{"formula": "SnSSe", "sg": "P3m1, trigonal", "xc": "PBE+D3(BJ)", "average volume per atom [A^3/atom]": 24}
{"formula": "In3AlGaN2As3", "sg": "Cm, monoclinic", "xc": "PBE", "average volume per atom [A^3/atom]": 21}
{"formula": "hafnia", "sg": "Pca2_1, orthorhombic", "experiment": "HfO2 (P21/c): volume 11.53 Å³/atom (diffraction)", "xc": "SevenNet-l3i5 (machine-learned potential)", "average volume per atom [A^3/atom]": 11}
{"formula": "rock-salt SrSe", "sg": "Fm-3m", "experiment": "volume 30.23 Å³/atom (diffraction)", "xc": "LDA", "average volume per atom [A^3/atom]": 29}
{"formula": "CrPS4", "sg": "C2/m", "experiment": "CrPS4 (C2): volume 20.16 Å³/atom (diffraction)", "xc": "rev-vdW-DF2", "average volume per atom [A^3/atom]": 20}
{"formula": "cubic strontium hafnate", "sg": "Pm-3m, cubic", "xc": "vdW-DF-C09", "average volume per atom [A^3/atom]": 14}
{"formula": "ordered Sn0.25Si0.75", "sg": "Cmcm, orthorhombic", "xc": "MACE-MPA-0 (machine-learned potential)", "average volume per atom [A^3/atom]": 24}
{"formula": "NaLiH2", "sg": "P4/mmm", "xc": "r2SCAN", "average volume per atom [A^3/atom]": 11}
{"formula": "Na3YIn2S6", "sg": "C2/m, monoclinic", "xc": "PBEsol", "average volume per atom [A^3/atom]": 21}
{"formula": "Au8Pb3Ge", "sg": "P-4m2, tetragonal", "xc": "SevenNet-l3i5 (machine-learned potential)", "average volume per atom [A^3/atom]": 22}
{"formula": "beta-lithium aluminide", "xc": "PET-OMat-S (machine-learned potential)", "average volume per atom [A^3/atom]": 16}
{"formula": "TiTa2NbC4", "sg": "P-1, triclinic", "xc": "SevenNet-l3i5 (machine-learned potential)", "average volume per atom [A^3/atom]": 11}
{"formula": "cobalt aluminide", "sg": "P-6m2, hexagonal", "xc": "PBEsol", "average volume per atom [A^3/atom]": 12}
{"formula": "ordered Si0.75Ge0.25", "sg": "P-4m2, tetragonal", "xc": "Tersoff (force field)", "average volume per atom [A^3/atom]": 21}
{"formula": "HfZr2N4", "sg": "I-42d", "xc": "r2SCAN", "average volume per atom [A^3/atom]": 16}
{"formula": "ordered In0.4Al0.6P0.4As0.6", "sg": "Cm, monoclinic", "xc": "MACE-MPA-0 (machine-learned potential)", "average volume per atom [A^3/atom]": 24}